TiHf3O8 (space group I-42m) / HSE06 / calculated band gap 5.04 eV
SbGaPAs (space group Pmm2) / PBE / cell volume per atom 27.4 A^3/atom
Ru4PbSi3 (space group R3) / MACE-MPA-0 (machine-learned potential) / heat of formation -0.25 eV/atom
1T-HfS2 (space group P-3m1), -1% uniaxial strain along [1-100] / PBE+D3(BJ) / minimum optical phonon frequency ω_min at the Γ point (imaginary modes negative) 152.1 cm^-1 / ⟨ε_∞⟩ 9.170 / direction-averaged n(0) 3.028 [measured: unstrained HfS2 (CdI2 type, P-3m1): electronic permittivity 5.3 (in the basal plane, 298 K, infrared reflectance); unstrained HfS2 (P-3m1): refractive index 2.49]
Al3As2Sb (space group Imm2), -2% biaxial strain in the (001) plane / HSE06@PBE / calculated band gap 1.45 eV
TaZr (space group Cmmm) / EAM (force field) / cell volume per atom 20.3 A^3/atom
spinel Al2CdSe4, on the lattice of CdCr2Se4 / LDA / calculated band gap 1.34 eV [measured: unstrained Al2CdSe4 (I-4): band gap 2.95 eV (single crystal, 295 K, transmittance and reflectance)]
Pd / r2SCAN / bulk modulus B 186 GPa [measured: bulk modulus 181 GPa]